| compound | symmetry | system | functional | remark | result | measured |
|---|---|---|---|---|---|---|
| ZnNi2Ga | P4/mmm | - | LAK | - | density of states within about 0.2 eV of the Fermi level 0.497 states/eV per atom; mean Fermi velocity 5.016 10⁵ m/s | - |
| hexagonal titanium telluride (TiTe2) | P63mc | - | LDA | - | volume 25.2 Å³/atom | TiTe2 (P-3m1): volume = 26.76 Å³/atom (diffraction) |
| tetragonal tantalum arsenide (TaAs) | I41md | at 4 GPa | PBEsol | - | shear modulus (Hill average) 104.3 GPa; Young's modulus (Hill average) 268.2 GPa; elastic constant C11 330.0 GPa; elastic constant C12 186.3 GPa; elastic constant C13 147.1 GPa; elastic constant C33 275.3 GPa | - |
| trigonal VInPF6 | P3 | - | HSE06 | - | largest spin moment on one atom 2.320 μB | - |
| HfTaW2Mo4 | P4/mmm | - | PET-MAD-S 1.6 (machine-learned potential) | - | lowest optical phonon at the zone centre (negative if imaginary) 99.93 cm⁻¹ | - |
| orthorhombic LaNi2SbC | Cmcm | - | PBEsol | - | elastic Debye temperature 328.2 K | - |
| MoPt2 | Immm | +0.8% biaxial strain in the (100) plane | PBEsol | - | volume 15.0 Å³/atom | unstrained MoPt2 (Immm): volume = 15.06 Å³/atom (diffraction) |
| LiCdSeCl | R3m | on the lattice of LiMgSeCl | HSE06 | - | calculated band gap 2.64 eV | - |
| rhombohedral Cd5MgSSe5 | R3 | - | PBEsol | - | hole mass (harmonic mean over directions) 0.271 m_e; shear modulus (Hill average) 15.15 GPa; Young's modulus (Hill average) 41.45 GPa; elastic constant C11 73.75 GPa; elastic constant C12 44.68 GPa | - |
| RuRh2In2Ga | I4/mmm | - | r2SCAN | - | density of states within about 0.4 eV of the Fermi level 0.351 states/eV per atom; highest zone-centre vibration of the computed cell 234.9 cm⁻¹; energy of mixing from RuRh2Ga3 and RuRh2In3 in the P4/mmm structure 41.46 meV/atom | - |
| rhombohedral intermetallic Ti3Mo2 | R-3m | +1% biaxial strain in the (0001) plane | HSE06 | - | volume 16.4 Å³/atom | - |
| trigonal barium zinc oxide (BaZnO2) | P3121 | -3.6% uniaxial strain along [0001] | PBEsol | - | lowest optical phonon at the zone centre (negative if imaginary) 74.33 cm⁻¹; mean electronic relative permittivity 4.267; long-wavelength refractive index (mean over directions) 2.066; birefringence (extraordinary less ordinary index) 0.001 | - |
| monoclinic ordered LiMgIn0.5Ga0.5O3 | C2 | - | TASK | - | calculated band gap 4.84 eV | - |
| trigonal gallium aluminum antimonide (Ga5AlSb6) | P31m | - | HSE06 | doubtful: it includes the strain energy of another functional's geometry | formation energy -0.25 eV/atom | - |
| rhombohedral calcium tin telluride (CaSnTe2) | R-3m | - | PET-OMat-S (machine-learned potential) | doubtful | mean lattice thermal conductivity at 300 K 1.880 W/(m K); lattice thermal conductivity across the c axis at 300 K 1.878 W/(m K); lattice thermal conductivity along the c axis at 300 K 1.884 W/(m K); mean lattice thermal conductivity at 300 K with a single isotope of each element 1.907 W/(m K) | - |
| rhombohedral calcium magnesium thallium chloride (CaMgTl2Cl6) | R-3 | - | PBEsol | - | mean electronic relative permittivity 3.629; long-wavelength refractive index (mean over directions) 1.905; birefringence (extraordinary less ordinary index) -0.032 | - |
| rhombohedral ordered Ga0.5Al0.5N | R3m | +2% biaxial strain in the (10-10) plane | r2SCAN | - | lattice constant a 3.124 Å; lattice constant c 31.35 Å; density 4.620 g/cm³; mean distance to the nearest neighbour 1.923 Å; shortest distance from N to its first shell of neighbours 1.911 Å; longest distance from N to its first shell of neighbours 1.988 Å | - |
| zinc-blende Sn0.5Ge0.5 | - | - | TM | - | density of states within about 0.2 eV of the Fermi level 0.021 states/eV per atom | - |
| CaLaNiCu | Amm2 | - | HSEsol | - | calculated band gap 0.00 eV | - |
| Mo2CuRh | Pmm2 | - | PBEsol | - | bulk modulus 263 GPa | - |
| trigonal barium gold zinc arsenide (Ba3Au2Zn2As4) | P-3m1 | - | PBEsol | doubtful: differences from other cells or methods may come from unequal k-meshes, smearings or other settings; without LO-TO splitting | highest zone-center phonon frequency 193 cm-1 | - |
| trigonal intermetallic Mn2FeNi9 | P-3m1 | - | MACE-MPA-0 (machine-learned potential) | - | bulk modulus 201 GPa | - |
| tetragonal intermetallic NiCuIn4 | P4/mmm | on the lattice of NiAgIn4 | PBEsol | - | resistivity times mean free path, ρλ (along c) 11.37 10⁻¹⁶ Ω m² | - |
| CaAl2B2O7 | R32 | at 8 GPa | MACE-MPA-0 (machine-learned potential) | - | volume 12.6 Å³/atom | - |
| orthorhombic indium gallium antimonide (InGa2Sb3) | Imm2 | - | PET-OMat-S (machine-learned potential) | - | formation energy -0.12 eV/atom | - |
| orthorhombic RbO2Cl | Cmcm | on the lattice of KO2Cl | r2SCAN | - | lowest optical phonon at the zone centre (negative if imaginary) 39.37 cm⁻¹; mean electronic relative permittivity 2.640; long-wavelength refractive index (mean over directions) 1.625 | - |
| tetragonal intermetallic TaNiRhZn | I-4m2 | - | PBEsol | - | volume 13.5 Å³/atom | - |
| cubic strontium hafnium oxide (Sr6HfO8) | Fm-3m | - | HSE06 | - | calculated band gap 5.14 eV | - |
| half-Heusler LiZnAs | F-43m | +2% uniaxial strain along [110] | HSE06 | - | calculated band gap 1.49 eV | unstrained LiZnAs (F-43m): band gap = 1.51 eV |
| tetragonal intermetallic YZr2Rh3 | P4/mmm | - | r2SCAN | - | density 8.629 g/cm³; mean distance to the nearest neighbour 2.824 Å; lattice constant a 3.283 Å; lattice constant c 10.35 Å; mean distance from the Zr site to its 8 nearest neighbours 2.809 Å | - |
| cubic ordered RbMg0.5Hg0.5F3 | Fm-3m | - | SCAN | - | calculated smallest direct gap 3.812 eV | - |
| Ti5Re3 | P4/mmm | - | r2SCAN-L | - | density of states within about 0.2 eV of the Fermi level 1.235 states/eV per atom | - |